Calculated properties

crystal; symmetry; case; experiment; method; remark; result
Sn2Ge9Si; P3m1, No. 156; -; -; optB86b-vdW; doubtful: it includes the strain energy of another functional's geometry; ΔEf 0.05 eV per atom
TaPdS2; P-6m2, No. 187; -; -; HSE06; -; "D(E) averaged from about 0.2 eV below to about 0.2 eV above EF 0.388 states/eV per atom; average Fermi velocity 4.519 10⁵ m/s"
ZnS; P63mc; +3% biaxial strain in the (0001) plane; unstrained ZnS (phase not stated): band gap 3.7 eV (298 K); PBEsol0; -; computed band gap 3.55 eV
Rb2SnZn2Te4; C2/m; -; -; PET-MAD-S 1.6 (machine-learned potential); -; ΔEf -0.77 eV per atom
MgLa2TlN; P4/mmm, No. 123; -; -; HSE06; without LO-TO splitting; ω_max(Γ) 338 cm⁻¹
cesium strontium fluoride; R3c, No. 161; lattice parameters set to CsBaF3 values; -; HSE06; -; computed band gap 7.69 eV
LaInOSe2; Aem2, No. 39; -; -; PBEsol; -; ΔEf -1.82 eV per atom
L12 VPd3; -; +2.25% strain applied along the [111] axis; unstrained VPd3 (I4/mmm): volume 14.34 Å³/atom (diffraction); PET-OMat-S (machine-learned potential); not the ground state; V/N 15.0 Å^3/atom
lutetium arsenate; I41/a, No. 88; lattice parameters set to LuVO4 values; -; PBEsol+U; -; computed band gap 3.67 eV
Au6BSn2; Fm-3m, No. 225; lattice parameters set to Ni6BSn2 values; -; r2SCAN; doubtful; D(E) averaged from about 0.2 eV below to about 0.2 eV above EF 0.312 states/eV per atom
Mg2RuIn; Imm2, No. 44; -; -; r2SCAN-L; -; "D(E) averaged from about 0.2 eV below to about 0.2 eV above EF 0.300 states/eV per atom; average Fermi velocity 4.495 10⁵ m/s; ħω_p (directional average) 3.258 eV; directionally averaged resistivity–mean free path product 25.58 10⁻¹⁶ Ω m²"
LaBiO2Te; I4mm, No. 107; -; -; LDA; -; ΔEf -2.19 eV per atom
AgInSnTe3Se; P1, No. 1; -; -; SCAN; doubtful: it includes the strain energy of another functional's geometry; mixing enthalpy with respect to I-4 AgInSnTe4 and I-4 AgInSnSe4 5.711 meV per atom
MgCuP; F-43m, No. 216; -; -; AM05; -; conduction-band effective mass 0.09 m_0
Nb2Cu; P21/m, No. 11; lattice parameters set to V2Cu values; -; optB86b-vdW; -; computed band gap 0.00 eV
boron monoselenide; R-3m, No. 166; +0.8% biaxial strain parallel to (0001); -; r2SCAN+D3(BJ); -; "lowest zone-center optical phonon frequency (negative if imaginary) 132.1 cm⁻¹; mean κ_lat (T = 300 K) 70.72 W m-1 K-1; lattice thermal conductivity perpendicular to the c axis at 300 K 104.4 W m-1 K-1; κph ∥ c at 300 K 3.371 W m-1 K-1; isotopically pure lattice thermal conductivity κ_pure at 300 K, averaged over x, y and z 145.2 W m-1 K-1"
BiSb3O6; Pc, No. 7; -; -; TASK; -; hole effective mass mh* harmonically averaged over directions 1.077 m_0
V; Im-3m; +1.5% uniaxial strain along [111], other dimensions held; unstrained V (Im-3m): plasma energy 4.92 eV (from infrared Drude fit, optical), plasma energy 5.2 eV, plasma energy 5.16 eV (Drude fit by eye to infrared optical constants); LDA; -; "D(E) averaged from about 0.2 eV below to about 0.2 eV above EF 1.833 states/eV per atom; average Fermi velocity 3.882 10⁵ m/s; ħω_p (directional average) 8.169 eV; bare in-plane plasma frequency ωp,ab 8.156 eV; Drude plasma frequency for light polarized along c 8.196 eV; directionally averaged resistivity–mean free path product 3.441 10⁻¹⁶ Ω m²"
Nb4Ni; Fmmm; -; -; SevenNet-l3i5 (machine-learned potential); doubtful: it relaxed to a cell whose proportions differ from the given one's by over 8%; V/N 16.9 Å^3/atom
MgCdZn3S5; R3m; -; -; SevenNet-0 (machine-learned potential); -; ΔEf -0.88 eV per atom
ZrTaAlC; P-6m2, No. 187; -; -; MACE-MPA-0 (machine-learned potential); -; "shear modulus (VRH average) 87.63 GPa; polycrystalline Young's modulus (Hill) 219.8 GPa; elastic constant C11 272.0 GPa; elastic constant C12 96.57 GPa; elastic constant C13 90.08 GPa; elastic constant C33 247.1 GPa"
Sr3La3P3Te2Se; Cm, No. 8; -; -; r2SCAN; -; "direction-averaged optical dielectric constant 7.628; isotropically averaged refractive index n(λ → ∞) 2.762"
In2GaAlSb4; Cm; -; -; r2SCAN; without LO-TO splitting; ω_max(Γ) 305 cm⁻¹
CaCd2Zn2Te5; Imm2; -; -; PET-OMat-S (machine-learned potential); without LO-TO splitting; ω_max(Γ) 229 cm⁻¹